First-principles data

PBE force theorem, Monte Carlo predicts that Heusler Co2MnTi (Fm-3m, cubic) (transition: Curie) has a Curie temperature from the magnetic force theorem of 967 K.
Measurements on GaFe3 (Fm-3m) find a Curie temperature of 720 K. PBE force theorem, Monte Carlo predicts that L12 GaFe3 (Pm-3m, cubic) (transition: Curie) has a Curie temperature from the magnetic force theorem of 1351 K.
PBE force theorem, Monte Carlo gives NiCo3Mn2Ge2 (P-4m2, tetragonal) (transition: Curie) a Curie temperature from the magnetic force theorem of 852 K.
PBE force theorem, Monte Carlo predicts that Mn2GeSiTe6 (R3, rhombohedral) (transition: Curie) has a Curie temperature from the magnetic force theorem of 102 K.
PBE force theorem, Monte Carlo gives Fe2Mn3LiS6 (C2, monoclinic) (transition: Curie) a Curie temperature from the magnetic force theorem of 524 K.
PBE force theorem, Monte Carlo gives MnFeCo2 (Fm-3m) (transition: Curie) a Curie temperature from the magnetic force theorem of 1472 K.
PBE force theorem, Monte Carlo predicts that Cr2BiAgO6 (R3, rhombohedral) (transition: Curie) has a Curie temperature from the magnetic force theorem of 250 K.
PBE force theorem, Monte Carlo gives Co7Ir (Fm-3m) (transition: Curie) a Curie temperature from the magnetic force theorem of 1101 K.